Calculated properties

Formula, Space group, observed, Method, Remark, Volume [Å³/atom]
InGaSb2, P3m1, -, MACE-MPA-0 (machine-learned potential), -, 32.9
C54 TiSi2, Fddd, volume = 14.14 Å³/atom (diffraction), CHGNet 0.3.0 (machine-learned potential), -, 14.2
CsNiCl3-type Br3CdCs, -, "Br3CdCs (P63mc): volume = 34.87 Å³/atom (293 K, diffraction)", PBE, -, 37.5
CaO5PbSTi2, #38, -, r2SCAN+rVV10, -, 14.6
O6Si2Sn, #5, -, PBE, -, 14.9
MgIn, P4/mmm, volume = 23.03 Å³/atom (diffraction), PET-OMat-S (machine-learned potential), doubtful: it relaxed to a cell whose proportions differ from the given one's by over 8%, 23.5
ordered InSe0.5S0.5, #160, -, PBE+D3(BJ), -, 27.4
SeTe, #123, -, r2SCAN, -, 27.4
MnCoPdNi, Pmm2, -, PET-OMat-S (machine-learned potential), -, 12.7
sulvanite-type Cu3Se4Ta, #215, -, MACE-MPA-0 (machine-learned potential), -, 23.7
PtCdInZn, P4mm, -, PBEsol, -, 17.6
Si4Ge3Sn, P3m1, -, PET-MAD-S 1.6 (machine-learned potential), -, 22.7
α-AuSe, -, volume = 23.11 Å³/atom (diffraction), PBE+D3(BJ), -, 23.0
HfO2, #29, HfO2 (P21/c): volume = 11.53 Å³/atom (diffraction), PET-OMAD-S (machine-learned potential), -, 10.9
Cd, I4/mmm, Cd (P63/mmc): volume = 21.59 Å³/atom (diffraction), PET-OMat-S (machine-learned potential), -, 23.2
CoIrSi4, #123, -, PET-OMAD-S (machine-learned potential), -, 13.8
ferroelectric LiO3Ta, #161, "volume = 10.57 Å³/atom (293 K, diffraction)", SevenNet-0 (machine-learned potential), -, 10.9
cubic BH4K, #216, BH4K (P42/nmc): volume = 12.01 Å³/atom (diffraction), PBE, doubtful, 12.3
AlMg, #166, -, MEAM (force field), -, 19.9
C2La2Li6SSe, #8, -, PBE, -, 15.4
ordered Sn0.2Si0.8C, #8, -, GFN1-xTB (tight binding), -, 11.6
In3Li, #221, -, r2SCAN, -, 22.9
C5GeSi6, #25, -, PBEsol, -, 11.6
olivine-type AsLiMnO4, -, -, r2SCAN, not the ground state, 11.5
Ga2NP, #160, -, SevenNet-l3i5 (machine-learned potential), -, 16.3
AlN, #216, AlN (P63mc): volume = 10.43 Å³/atom (diffraction), PBEsol+D3, -, 10.4
ordered Sb2Se0.5Te2.5, #8, -, PBEsol, -, 30.7
LaN4Y3, #221, -, PBEsol, -, 15.3
Ge2PbSi, #122, -, PBE, -, 26.8
Sb2Se5Sn2, #8, -, PBE, -, 29.3
KCuNb2O6, R32, -, SevenNet-0 (machine-learned potential), -, 12.4
TiGeSi, C2/c, -, PET-OMAD-S (machine-learned potential), -, 14.6